Simulation summary

| Crystal | Symmetry | Theory | Remark | Result | observed |
|---|---|---|---|---|---|
| full-Heusler Ni₂HfSn | Fm-3m | LAK | - | formation energy -0.33 eV atom⁻¹ | - |
| demicheleite-(Br) (BiSBr) | - | r2SCAN0 | - | formation energy -0.63 eV atom⁻¹ | formation enthalpy -168 kJ/mol (give or take 0.02, at 298 K, from decomposition pressures) |
| orthorhombic Rb₂CuCl₄ | Cmce | optB86b-vdW | - | V/N 27.6 Å³ per atom | volume 28.70 Å³/atom (diffraction) |
| monoclinic AuSe | C2/m | HSEsol | - | a-axis length 8.628 Å; cell parameter along the b axis 3.661 Å; length of lattice vector c 6.283 Å; angle β between lattice vectors a and c 105.44 degrees | a = 8.363 Å (powder X-ray diffraction, on the paper's own axes) |
| cubic CeRh₃ | Pm-3m | OFR2 | - | V/N 16.1 Å³ per atom | volume 16.28 Å³/atom (diffraction) |
| C15 TaV₂ | - | r2SCAN0 | - | V/N 15.3 Å³ per atom | volume 15.29 Å³/atom (diffraction) |
| spinel HgCr₂S₄ | - | PBE | - | V/N 19.7 Å³ per atom | - |
| Ti₃SiC₂ MAX phase | - | MS2 | - | compressional wave velocity v_p 9.40 km/s; v_T 5.79 km/s; Debye temperature 832 K | longitudinal speed of sound 9100 m/s (312 MAX phase), transverse speed of sound 5.67 km/s (polycrystal, resonant ultrasound spectroscopy), Debye temperature 663 K (312 MAX phase, calorimetric) |
| LiBaB9O15 | R-3c | r2SCAN0 | - | calculated bandgap 8.45 eV | - |
| cubic GdPd₃ | Pm-3m | r2SCAN | - | V/N 17.4 Å³ per atom | volume 16.98 Å³/atom (diffraction) |
| orthorhombic VAu₂ | Cmcm | optB88-vdW | - | V spin moment 1.98 Bohr magnetons | - |
| cubic NdB₆ | Pm-3m | PBE0 | 4f levels left out | calculated bandgap 0.00 eV | - |
| rock-salt LaSb | Fm-3m | r2SCAN+rVV10 | - | V/N 34.8 Å³ per atom | volume 34.17 Å³/atom (diffraction) |
| chalcopyrite CdGeP₂ | - | HSE06 | - | static k value 12.2 | static permittivity 12.02 (chalcopyrite) |
| half-Heusler HfCoSb | F-43m | r2SCAN | - | G (polycrystalline average) 91.5 GPa; isotropic Young's modulus 229 GPa; isotropic transverse contraction ratio 0.251; elastic modulus C11 301 GPa; elastic modulus C12 79.1 GPa; elastic modulus C13 79.1 GPa | Young's modulus 192 GPa (half-Heusler, polycrystal, PEM) |
| post-perovskite CaPtO₃ | - | vdW-DF-cx | - | elastic modulus C33 320 GPa; elastic modulus C44 69.2 GPa; elastic modulus C66 90.8 GPa | - |